Simulation summary

According to r²SCAN+rVV10, Hf5Sn2Te3Se9 (space group Pm) has a magnetization M of 0.0 Bohr magnetons per atom.
At the r2SCAN meta-GGA level, LiHgInPb (space group Pmm2) shows a magnetization M of 0.0 Bohr magnetons per atom.
At the r2SCAN meta-GGA level, ordered LiBa0.5Ca0.5N (space group P2_1/m) shows a magnetization M of 0.0 Bohr magnetons per atom.
At the r2SCAN meta-GGA level, Ti2CBi (space group P6_3/mmc) shows a magnetization M of 0.0 Bohr magnetons per atom.
According to r2SCAN meta-GGA, L12 FePd3 (space group Pm-3m) has a magnetization M of 1.1 Bohr magnetons per atom. When it is measured, the saturation moment per atom is 1.1 μB (magnetic induction).
At the rev-vdW-DF2 level, AlZrO2N (space group P3m1) shows a magnetization M of 0.0 Bohr magnetons per atom.
According to r2SCAN meta-GGA, MnCoIrSi (space group P4_2/mmc) has a magnetization M of 1.2 Bohr magnetons per atom.
According to r2SCAN meta-GGA, Np2Mo3Si4 (space group P2_1/c) has a magnetization M of 0.8 Bohr magnetons per atom.